Simulation summary

r²SCAN run on ZrTiZnGa (I-4m2) finished: resistivity from phonons at 300 K (in the basal plane) = 32.04 μΩ cm, resistivity from phonons at 300 K (along c) = 84.12 μΩ cm, electron-phonon coupling constant λ = 0.413, electrons' mean free path at 300 K = 3.705 nm
HSE06+BSE run on silicon carbide (SiC) (P3m1, no. 156), uniaxially strained by +3% along [112̄0], zero transverse strain finished: refractive index at 589 nm with excitons = 2.729 [observed: unstrained SiC (wurtzite, P63mc): refractive index = 2.654]
r²SCAN run on RbNbSe3 (Cmc21), +2% biaxial strain in the (001) plane, other dimensions held finished: energy relative to the unstrained cell = 2.819 meV/atom, mean in-plane stress, positive in tension = 0.715 GPa
BEEF-vdW run on LaNaOSe (P4/nmm, no. 129) (remark: without LO-TO splitting) finished: highest zone-center phonon = 435 cm-1
HSE12 run on W2GaC (P63/mmc), at 3 GPa finished: lowest optical phonon at the zone centre (negative if imaginary) = 62.33 cm⁻¹
rVV10 run on orthorhombic germanium telluride, (001)-plane biaxial strain: +2% (remark: without LO-TO splitting) finished: highest zone-center phonon = 146 cm-1 [observed: unstrained GeTe (rhombohedral, R3m): highest zone-centre phonon = 122 cm⁻¹ (A1 mode, Raman)]
r2SCAN+rVV10 run on SnGe₃O₆ (R3, no. 146) finished: computed band gap = 3.25 eV
PBEsol run on Ga₃In₂As₄Sb (Imm2, no. 44) finished: bulk modulus = 59 GPa
HSE06 run on InGa5P4As2 (P3m1) finished: computed band gap = 1.19 eV
r²SCAN run on hawleyite (cadmium sulfide) finished: highest zone-centre vibration of the computed cell = 286.3 cm⁻¹
PBEsol run on NaAlSe₂ (I4̄2d, no. 122) finished: volume = 25.8 Å³/atom [observed: NaAlSe2 (C2/c): volume = 24.88 Å³/atom (diffraction)]
r2SCAN+rVV10 run on lanthanum niobate (LaNbO₄) (Cmc2₁, no. 36) finished: computed smallest direct gap = 3.474 eV [observed: LaNbO4 (monoclinic fergusonite, C2/c): band gap = 4.35 eV (powder, UV-vis diffuse reflectance)]
MACE-MPA-0 (machine-learned potential) run on B20 manganese monosilicide (P2₁3, no. 198) (remark: without LO-TO splitting) finished: highest zone-center phonon = 400 cm-1 [observed: highest zone-centre phonon = 452 cm⁻¹ (single crystal, 17 K, Raman scattering)]
SevenNet-0 (machine-learned potential) run on Mo₂AsP (Imm2, no. 44) finished: formation energy = -0.45 eV/atom
PBEsol run on SrScZn2Ga2 (P-3m1) (remark: without LO-TO splitting) finished: highest zone-center phonon = 226 cm-1
PET-MAD-S 1.6 (machine-learned potential) run on Cd2Hg2SeS2Te (Pm) finished: transverse speed of sound in a polycrystal = 1.456 km/s, elastic Debye temperature = 159.4 K